| compound | symmetry | case | method | remark | result | lab value |
|---|---|---|---|---|---|---|
| In$_{5}$BN$_{5}$Sb | Cm, #8 | - | DFT-r2SCAN | doubtful: the cells may differ in a second way, such as a distortion that only some of them made, so their differences needn't come from the stated change | volume per atom 16.1 Å³ per atom | - |
| RuI$_{3}$ (ruthenium iodide) | C2/m, #12 | - | rVV10 | - | magnetic moment per atom 0.23 Bohr magnetons per atom | - |
| CsPdC$_{2}$N$_{2}$Br | I4/mmm, #139 | at 2 GPa | r2SCAN0 | - | theoretical band gap 3.49 eV | - |
| LiCo$_{2}$SbSe$_{4}$ | I$\bar{4}$2m, #121 | - | DFT-r2SCAN | - | volume per atom 22.2 Å³ per atom | - |
| skippenite (Bi$_{2}$Se$_{2}$Te) | R$\bar{3}$m, #166 | +4.5% biaxial strain in the (11-20) plane | GFN1-xTB (tight binding) | - | energy relative to the unstrained structure 15.70 meV atom⁻¹; mean biaxial stress (tension positive) 1.765 GPa | - |
| Ti6IrBi | Pm-3 | - | r2SCAN+SOC | - | formation energy from the elements -0.37 eV atom⁻¹ | - |
| Pb2Cr3As2O2 | I-4m2 | -3% biaxial strain in the (001) plane, other dimensions held | PBEsol+DMFT | - | largest persistent d-electron local moment in the paramagnet 3.617 μB; maximum instantaneous local moment of a d shell 3.730 μB | - |
| Nb$_{2}$MoReSe$_{8}$ (niobium molybdenum rhenium selenide) | P3m1, #156 | -1% biaxial strain in the (0001) plane | DFT-HSE06 | - | theoretical band gap 0.00 eV | - |
| PtAgF$_{6}$ (platinum silver fluoride) | R$\bar{3}$, #148 | at 12 GPa | MVS | - | theoretical band gap 0.00 eV | - |
| HfZr2Ni4Ge4 | Immm | +0.5% uniaxial strain along [100] | DFT-r2SCAN | - | a-axis length 3.933 Å; unit cell dimension b 6.465 Å; c lattice constant 12.91 Å; theoretical density 8.969 g/cm³; ⟨d$_{NN}$⟩ 2.493 Å; shortest Hf–neighbor distance in the first coordination shell 2.747 Å | - |
| keatite (SiO2) | P43212 | +1.5% uniaxial strain along [001] | DFT-PBEsol | - | conduction-band effective mass 0.54 m₀ | SiO2 (amorphous): electron mass 0.5 m_e (film, tunnelling effective mass, thermally grown thin oxide, Fowler-Nordheim tunnelling) |
| Fe$_{3}$Al$_{2}$ intermetallic | Fdd2, #43 | -0.8% biaxial strain in the (010) plane | DFT-PBEsol | - | N(E) within ~0.2 eV of E$_{F}$ 0.785 states/eV per atom; spin polarisation in the vicinity of the Fermi level -34.95 %; largest single-site spin moment (m$_{max}$) 2.026 μB; energy relative to the unstrained structure 1.569 meV atom⁻¹; mean biaxial stress (tension positive) -2.458 GPa | - |
| Ti$_{4}$FeAu$_{3}$ intermetallic | P4/mmm, #123 | - | DFT-r2SCAN | - | theoretical density 11.03 g/cm³; ⟨d$_{NN}$⟩ 2.738 Å; a-axis length 2.909 Å; c lattice constant 14.91 Å; average distance from the Fe site to its 8 nearest neighbors 2.540 Å | - |
| chalcopyrite ZnSiAs$_{2}$ | - | -1.2% biaxial strain in the (110) plane | GLLB-SC | - | theoretical band gap 1.81 eV | unstrained ZnSiAs2 (chalcopyrite, I-42d): band gap 1.7 eV (300 K, direct) |
| PdNi$_{7}$ intermetallic | P$\bar{6}$m2, #187 | - | EAM (force field) | without LO-TO splitting | highest-frequency Γ mode without LO–TO splitting 295 cm-1 | - |
| KLaO$_{2}$ (potassium lanthanum oxide) | P6$_{3}$/mmc, #194 | - | DFT-r2SCAN | - | volume per atom 18.6 Å³ per atom | KLaO2 (R-3m): volume 18.49 Å³/atom (diffraction) |
| Pb3SnTeSSe2 | C2/m | - | DFT-r2SCAN | - | volume per atom 29.5 Å³ per atom | - |
| SrMg$_{2}$Te$_{3}$ (strontium magnesium telluride) | P$\bar{3}$m1, #164 | - | DFT-HSE06 | - | formation energy from the elements -1.25 eV atom⁻¹ | - |
| V$_{2}$Co$_{3}$Ni intermetallic | C2, #5 | - | TM | doubtful | volume per atom 11.1 Å³ per atom | - |
| HgZn$_{4}$Se$_{4}$Te | R3m, #160 | - | Stillinger-Weber (force field) | - | volume per atom 24.7 Å³ per atom | - |
| Li$_{2}$BeSiTe$_{4}$ | P1, #1 | +1.5% biaxial strain in the (001) plane | DFT-PBEsol | - | a-axis length 7.353 Å; unit cell dimension b 7.436 Å; c lattice constant 8.757 Å; theoretical density 4.058 g/cm³; ⟨d$_{NN}$⟩ 2.462 Å; shortest Be–neighbor distance in the first coordination shell 2.261 Å | - |
| CdRhF$_{6}$ (cadmium rhodium fluoride) | R$\bar{3}$, #148 | - | DFT-PBEsol | - | magnetic moment per atom 0.12 Bohr magnetons per atom | - |
| Cd4HgZnTe6 | P3m1 | +1% uniaxial strain along [0001] | mBEEF | - | theoretical min. direct gap 0.512 eV | - |
| Ti$_{2}$Al$_{2}$WRu$_{3}$ intermetallic | P4mm, #99 | - | DFT-HSE06 | - | N(E) within ~0.2 eV of E$_{F}$ 0.338 states/eV per atom; Hill shear modulus 112.4 GPa; Hill-averaged Young's modulus 288.9 GPa; elastic stiffness coefficient c$_{11}$ 414.0 GPa; elastic stiffness coefficient c$_{12}$ 128.7 GPa; elastic stiffness coefficient c$_{13}$ 146.9 GPa | - |
| FeCoPt | P63/mmc | at 6 GPa | mBEEF | - | N(E) within ~0.2 eV of E$_{F}$ 0.279 states/eV per atom; spin polarisation in the vicinity of the Fermi level -2.58 %; largest single-site spin moment (m$_{max}$) 3.025 μB | - |
| Zr$_{4}$TiN$_{5}$ (zirconium titanium nitride) | R$\bar{3}$m, #166 | - | DFT-PBEsol | - | N(E) within ~0.2 eV of E$_{F}$ 0.356 states/eV per atom | - |
| LaIrRhPt3 | Imma | - | r2SCAN+rVV10 | - | N(E) within ~0.4 eV of E$_{F}$ 0.689 states/eV per atom | - |
| CaMgTi$_{4}$O$_{10}$ (calcium magnesium titanium oxide) | Amm2, #38 | - | r2SCAN+D3(BJ) | doubtful | conduction-band effective mass 1.33 m₀ | - |
| Co$_{5}$In$_{2}$Ni intermetallic | R3m, #160 | +2% biaxial strain in the (10-10) plane | HISS | - | theoretical band gap 0.00 eV | - |
| WReSeS3 | - | sheet, -2% uniaxial strain along a shortest lattice vector | DFT (LDA) | - | N(E) within ~0.2 eV of E$_{F}$ 0.454 states/eV per atom | - |
| HfTiNbGe | P4mm | - | PET-MAD-S 1.6 (machine-learned potential) | - | lowest q = 0 optical phonon frequency ν$_{opt}$ (minus sign if imaginary) 119.3 cm-1 | - |
| V2FePt9 | P4/mmm | - | DFT-r2SCAN | - | N(E) within ~0.4 eV of E$_{F}$ 0.872 states/eV per atom; spin polarisation in the vicinity of the Fermi level 27.27 %; Hill shear modulus 106.8 GPa; Hill-averaged Young's modulus 280.9 GPa; elastic stiffness coefficient c$_{11}$ 359.6 GPa; elastic stiffness coefficient c$_{12}$ 194.6 GPa | - |